Simulation summary

NaLaVO4 [I4mm] by r²SCAN => density of states within about 0.2 eV of the Fermi level 0.502 states/eV per atom, spin polarisation near the Fermi level 99.30 %, largest spin moment on one atom 0.986 μB
MoGeSi [I4mm, tetragonal], -2% isotropic strain within the (001) plane by LDA => density of states within about 0.2 eV of the Fermi level 0.162 states/eV per atom, mean Fermi velocity 4.591 10⁵ m/s
AlB2-type ZrB2 [P6/mmm], -1.2% biaxial strain in the (0001) plane by rSCAN => density of states within about 0.2 eV of the Fermi level 0.096 states/eV per atom, energy relative to the unstrained cell 5.360 meV/atom, mean in-plane stress, positive in tension -7.055 GPa
niobium(IV) sulfide (NbS$_{2}$), nanosheet, +1.5% in-plane biaxial strain by GFN1-xTB (tight binding) => density of states within about 0.2 eV of the Fermi level 1.244 states/eV per atom, energy relative to the unstrained cell 2.859 meV/atom, mean in-plane stress, positive in tension 0.769 N/m
strontium copper antimonide (SrCu$_{2}$Sb$_{2}$) [P4/nmm, tetragonal], +0.5% isotropic strain within the (001) plane by GGA-PBEsol => density of states within about 0.2 eV of the Fermi level 0.304 states/eV per atom, energy relative to the unstrained cell 0.262 meV/atom, mean in-plane stress, positive in tension 0.475 GPa
Ta2PbSiGe4 [P-42m], +2% biaxial strain in the (001) plane by r²SCAN => density of states within about 0.2 eV of the Fermi level 0.636 states/eV per atom
ThCr2Si2-type LaCo$_{2}$P$_{2}$ by GGA-PBEsol => density of states within about 0.2 eV of the Fermi level 0.749 states/eV per atom, spin polarisation near the Fermi level 36.55 %, largest spin moment on one atom 0.374 μB; vs lab value: ordered moment 0.46 μB (single crystal, for Co, 2 K, spontaneous magnetisation per Co)
Ni3In2 [R-3m], +3.6% shear strain between [11-20] and [1-100] by GGA-PBE => density of states within about 0.2 eV of the Fermi level 0.513 states/eV per atom, energy relative to the unstrained cell 3.164 meV/atom, shear stress 1.795 GPa
molybdenum (Mo) [Im$\bar{3}$m, cubic], P = 5 GPa by PBE+rVV10L => density of states within about 0.2 eV of the Fermi level 0.622 states/eV per atom, mean Fermi velocity 8.016 10⁵ m/s
ordered Si$_{0.5}$Sn$_{0.5}$ [R3m, rhombohedral], applied [1$\bar{1}$00]–[11$\bar{2}$0] shear of +5.4% by AM05 => density of states within about 0.2 eV of the Fermi level 0.099 states/eV per atom
Ca$_{2}$CuO$_{2}$Br$_{2}$, nanosheet by r²SCAN => density of states within about 0.2 eV of the Fermi level 0.115 states/eV per atom
Sn$_{2}$GeC [P$\bar{4}$m2, tetragonal], +1% isotropic strain within the (001) plane by r²SCAN (remark: doubtful) => density of states within about 0.2 eV of the Fermi level 0.087 states/eV per atom
ZnGeO3 [R3m], on the lattice of ZnSiO3 by PBE+D3(BJ) => density of states within about 0.2 eV of the Fermi level 0.149 states/eV per atom
L12 Ni$_{3}$Fe by r2SCAN+rVV10 => density of states within about 0.2 eV of the Fermi level 0.597 states/eV per atom, mean Fermi velocity 3.827 10⁵ m/s, spin polarisation near the Fermi level -57.82 %, largest spin moment on one atom 3.192 μB; vs lab value: ordered moment 2.97 μB (Cu3Au type (L1_2), for Fe, 298 K, neutron diffraction and magnetization)
intermetallic AgCu$_{2}$Al [R$\bar{3}$m, rhombohedral], P = 8 GPa by optB88-vdW => density of states within about 0.2 eV of the Fermi level 0.261 states/eV per atom
hafnium titanium vanadium nitride (Hf$_{2}$TiVN$_{4}$) [Cmmm, orthorhombic], +2% isotropic strain within the (001) plane by RPBE => density of states within about 0.2 eV of the Fermi level 0.397 states/eV per atom, spin polarisation near the Fermi level -10.59 %, largest spin moment on one atom 1.429 μB
intermetallic NbW$_{5}$ [Cmmm, orthorhombic], P = 12 GPa by GGA-PBE => density of states within about 0.2 eV of the Fermi level 0.407 states/eV per atom
palladium nickel silicide (PdNi$_{3}$Si$_{4}$) [Pm, monoclinic] by GGA-PBEsol => density of states within about 0.2 eV of the Fermi level 0.285 states/eV per atom
Fe$_{2}$S$_{2}$Se, nanosheet by GGA-PBE (remark: not the ground state) => density of states within about 0.2 eV of the Fermi level 1.083 states/eV per atom, spin polarisation near the Fermi level -4.27 %, largest spin moment on one atom 0.832 μB
C49 zirconium disilicide by r²SCAN => density of states within about 0.2 eV of the Fermi level 0.197 states/eV per atom
potassium lanthanum ruthenium oxide (KLaRu$_{2}$O$_{6}$) [I$\bar{4}$2m, tetragonal], -0.75% isotropic strain within the (001) plane by GGA-PBEsol => density of states within about 0.2 eV of the Fermi level 0.596 states/eV per atom, spin polarisation near the Fermi level -13.54 %, largest spin moment on one atom 1.033 μB, energy relative to the unstrained cell 1.201 meV/atom, mean in-plane stress, positive in tension -2.212 GPa
intermetallic TaAg$_{3}$ [Pm$\bar{3}$m, cubic] by GGA-PBE => density of states within about 0.2 eV of the Fermi level 1.872 states/eV per atom
WTaCSi [R3m, rhombohedral] by revTPSS => density of states within about 0.2 eV of the Fermi level 0.713 states/eV per atom, mean Fermi velocity 4.195 10⁵ m/s
intermetallic TiMo [Cmmm, orthorhombic] by GGA-PBE => density of states within about 0.2 eV of the Fermi level 1.219 states/eV per atom, mean Fermi velocity 4.375 10⁵ m/s